ordered SrTi0.5Zr0.5O3 (C2/m)
functional: HISS
atomic volume: 12.7 Å³/atom

TiCu2Al (Fm-3m), -3% uniaxial strain along [110]
functional: LDA
atomic volume: 12.7 Å³/atom
experiment: unstrained TiCu2Al (Fm-3m): volume = 13.66 Å³/atom (diffraction)

ordered TiPtGe0.5Si0.5 (R3m)
functional: GGA-PBEsol
atomic volume: 16.9 Å³/atom

ordered TiCuIn0.5Ga0.5 (P-6m2)
functional: r²SCAN
atomic volume: 15.4 Å³/atom

As3S3O2 (I4/mmm)
functional: MACE-MPA-0+D3(BJ) (machine-learned potential)
atomic volume: 15.6 Å³/atom

ordered Cd0.75Hg0.25S0.25Te0.75 (P3m1), -0.5% axial strain in the [11-20] direction
functional: r²SCAN
atomic volume: 32.7 Å³/atom

Ba2IrCu (R3m), under biaxial strain of -1.5% in the (0001) plane
functional: PET-OMAD-S (machine-learned potential)
atomic volume: 33.7 Å³/atom

Ba2ZnO3 (C2/c)
functional: r²SCAN
atomic volume: 17.4 Å³/atom
experiment: volume = 17.36 Å³/atom (diffraction)

Ta3Ru (Pm-3n)
functional: HSE06
atomic volume: 16.8 Å³/atom

ordered Cs0.75K0.25Au (Pm-3m)
functional: PET-MAD-S 1.6 (machine-learned potential)
atomic volume: 44.1 Å³/atom

Zn2HgSe2Te (Cm)
functional: r²SCAN
atomic volume: 26.7 Å³/atom

Zr2SeS (Imma)
functional: r²SCAN
atomic volume: 19.4 Å³/atom

TaRu (P4/nmm)
functional: GGA-PBEsol
atomic volume: 15.7 Å³/atom
experiment: TaRu (P4/mmm): volume = 15.96 Å³/atom (diffraction)

ordered WSi0.5Ge1.5 (Amm2)
functional: WC
atomic volume: 14.6 Å³/atom

BaCdIn3 (I-4m2), -2% axial strain in the [100] direction
functional: PET-MAD-S 1.6 (machine-learned potential)
atomic volume: 29.0 Å³/atom

wurtzite AlN (P63mc)
functional: GGA-PBEsol
atomic volume: 10.5 Å³/atom
experiment: volume = 10.43 Å³/atom (diffraction)

NiAs-type AlAs
functional: GFN1-xTB (tight binding)
remark: doubtful: it relaxed to a cell whose proportions differ from the given one's by over 8%
atomic volume: 16.7 Å³/atom
experiment: AlAs (F-43m): volume = 22.67 Å³/atom (diffraction)

InB3As2SbP (Pm)
functional: HSE06
atomic volume: 18.8 Å³/atom

MoCu3 (Fm-3m)
functional: r²SCAN
atomic volume: 12.6 Å³/atom

FeCr2S4 (C2/m)
functional: SevenNet-0 (machine-learned potential)
atomic volume: 13.8 Å³/atom
experiment: FeCr2S4 (Fd-3m): volume = 17.83 Å³/atom (diffraction)

Sr2SnI6 (C2/m), +1.5% biaxial strain in the (001) plane
functional: rVV10
atomic volume: 44.7 Å³/atom

PdNiSn4 (P4/mmm), 2 GPa
functional: vdW-DF3-opt1
atomic volume: 20.8 Å³/atom

TaVGe2Si2 (C2/m)
functional: HSE06
atomic volume: 14.4 Å³/atom

SrBi2O4 (C2/m), -1% axial strain in the [001] direction
functional: HSE06+D3(BJ)
atomic volume: 17.1 Å³/atom